Simulation summary

## IrSnSe4 (P2/m)
r2SCAN+D3(BJ) results
volume: 22.2 Å³/atom

## platinum germanide PtGe (P6_3/mmc, no. 194), on the lattice of NiGe
TASK results
density of states within about 0.2 eV of the Fermi level: 0.234 states/eV per atom

## hafnium indium telluride HfInTe2 (R-3m, no. 166), on the lattice of HfInSe2
mBEEF results
density of states within about 0.2 eV of the Fermi level: 0.467 states/eV per atom
mean Fermi velocity: 6.917 10⁵ m/s

## LiS (Fm-3m)
HSE06 results
remark: doubtful: it includes the strain energy of another functional's geometry
energy relative to the P63/mmc structure: 631.5 meV/atom

## V7Rh6 intermetallic (R-3m, no. 166)
SevenNet-0 (machine-learned potential) results
elastic constant C44: 37.24 GPa
Poisson's ratio (Hill average): 0.371
longitudinal speed of sound in a polycrystal: 6.069 km/s
transverse speed of sound in a polycrystal: 2.749 km/s
elastic Debye temperature: 377.8 K

## CoNiGa2 intermetallic (Pm, no. 6)
LDA results
remark: doubtful: it includes the strain energy of another functional's geometry
formation energy: -0.23 eV/atom

## HfTi2VO8 (C222), +1.6% biaxial strain in the (100) plane
HSE06 results
magnetic moment: 0.08 μB/atom

## Pt2Ge3 (P63/mmc)
HSE06 results
calculated band gap: 0.00 eV

## CrRh6Pt intermetallic (P4/mmm, no. 123)
PBEsol results
transverse speed of sound in a polycrystal: 3.505 km/s
elastic Debye temperature: 487.6 K

## tetradymite-type Bi2Se2Te, +2.4% uniaxial strain along [0001]
rev-vdW-DF2 results
volume: 31.2 Å³/atom
experiment: unstrained Bi2Se2Te (R-3m): volume = 29.43 Å³/atom (diffraction)

## MgTiSi2O7 (C2, no. 5)
r2SCAN results
formation energy: -3.15 eV/atom

## Ta2Pt intermetallic (I4/mcm, no. 140)
SOGGA results
calculated band gap: 0.00 eV

## ordered W0.25Mo0.75S1.5Se0.5 (Imm2, no. 44), +5.4% shear strain between [001] and [100]
GFN1-xTB (tight binding) results
remark: doubtful: it relaxed to a cell whose proportions differ from the given one's by over 8%
hole mass (harmonic mean over directions): 1.243 m_e
energy relative to the unstrained cell: 9.891 meV/atom
shear stress: 3.250 GPa

## RbUF6 (R-3)
PBEsol results
remark: without LO-TO splitting
highest zone-center phonon: 593 cm-1

## Ag2InGaS4 (I-42m)
r2SCAN results
onset of strong absorption (10 per μm): 2.773 eV
reflectance at 589 nm: 21.40 %
refractive index at 589 nm: 2.693
extinction coefficient at 589 nm: 0.259
refractive index at 193 nm: 2.524
extinction coefficient at 193 nm: 1.515

## Cu3NbSe3Te (R3m, no. 160)
DD-RSH-CAM results
onset of strong absorption (10 per μm): 3.172 eV
reflectance at 589 nm: 24.01 %
refractive index at 589 nm: 2.921
extinction coefficient at 589 nm: 0.000
refractive index at 193 nm: 2.145
extinction coefficient at 193 nm: 1.378